DFT results

When Mg1 O4 Rh1 Zn1 (Imma, No. 74) is calculated with r²SCAN, the lattice constant a is 5.894 Å, the lattice constant b is 6.085 Å and the lattice constant c is 8.382 Å.
When Cd3 Hg1 S3 Se1 (R3m, No. 160) is calculated with r²SCAN, the lattice constant a is 4.216 Å and the lattice constant c is 41.26 Å.
We ran r²SCAN on LuTaN2O (Pmc21) and found that its lattice constant a is 7.781 Å, its lattice constant b is 5.415 Å and its lattice constant c is 5.674 Å.
Experimentally, BiFeO3 (R3c) has a = 5.564, c = 13.835 Å (296 K, diffraction). When rhombohedral BiFeO3 is calculated with HSE06, the lattice constant a is 5.577 Å and the lattice constant c is 13.98 Å.
When Al3 Si1 Sr1 (I4mm, No. 107) is calculated with r²SCAN, the lattice constant a is 4.485 Å and the lattice constant c is 10.56 Å.
When Sn substituting for Fe in Co2FeSi (Fm-3m) (25% Sn) is calculated with PBEsol, the lattice constant a is 5.639 Å, the mean distance from the doped site to its 8 nearest neighbours is 2.518 Å and the change in volume per atom is 4.878 %.
When RhPdCuIn (F-43m) is calculated with r²SCAN, the lattice constant a is 6.199 Å.
When Co-site Ni (site 4 of 4) in Co2 Ir1 (P-3m1, No. 164) (doped with 4.17% nickel) is calculated with r²SCAN (remark: not the ground state), the lattice constant a is 2.627 Å, the lattice constant c is 24.59 Å, the mean distance from the doped site to its 12 nearest neighbours is 2.544 Å and the change in volume per atom is 0.058 %.
We ran r²SCAN on I-site Te in H1 I1 O1 Sr1 (P63mc, No. 186) (substitution level 1/8) and found that its lattice constant a is 4.257 Å, its lattice constant c is 11.61 Å, its mean distance from the doped site to its 13 nearest neighbours is 3.533 Å and its change in volume per atom is -0.102 %.
When As-site P (next to 3 Hf and 3 Y) in As8 Hf3 Y5 (R-3m, No. 166) (substitution level 1/16) is calculated with r²SCAN, the lattice constant a is 7.950 Å, the lattice constant c is 19.58 Å, the mean distance from the doped site to its 6 nearest neighbours is 2.762 Å and the change in volume per atom is -0.511 %.
We ran r²SCAN on Hg substituting for Ga in CaZn3Ga (I4mm) (1 in 5) and found that its lattice constant a is 4.196 Å, its lattice constant c is 10.78 Å, its mean distance from the doped site to its 5 nearest neighbours is 2.671 Å and its change in volume per atom is 1.741 %.
When Zr2Ti3N5 (Immm) is calculated with r²SCAN, the lattice constant a is 3.104 Å, the lattice constant b is 4.407 Å, the lattice constant c is 15.51 Å, the density is 6.198 g/cm³, the mean distance to the nearest neighbour is 2.166 Å and the shortest distance between two atoms is 2.116 Å.
We ran r²SCAN on Al3 Ga3 Y2 (R-3m, No. 166) and found that its lattice constant a is 6.192 Å, its lattice constant c is 27.89 Å, its density is 5.035 g/cm³, its mean distance to the nearest neighbour is 2.812 Å and its shortest distance between two atoms is 2.682 Å.
When Ru-site Pt (5-fold site) in La1 Ru2 Sb2 (Cmme, No. 67) (substitution level 1/12) is calculated with r²SCAN, the lattice constant a is 6.451 Å, the lattice constant b is 6.454 Å, the lattice constant c is 10.44 Å, the mean distance from the doped site to its 5 nearest neighbours is 2.681 Å and the change in volume per atom is 0.434 %.
When MgGeO3 (C2/c) is measured, a = 9.604, b = 8.937, c = 5.16 Å (298 K, X-ray powder diffraction, on the paper's own axes). We ran r²SCAN on clinoenstatite-type MgGeO3 and found that its lattice constant a is 9.603 Å, its lattice constant b is 8.931 Å and its lattice constant c is 5.163 Å.
When Ti substituting for Ca (next to 3 Ca, 1 Mg and 12 Pd) in Ca3MgPd8 (R3m) (1 in 12) is calculated with r²SCAN, the lattice constant a is 5.358 Å, the lattice constant c is 26.41 Å, the mean distance from the doped site to its 16 nearest neighbours is 3.222 Å and the change in volume per atom is -0.467 %.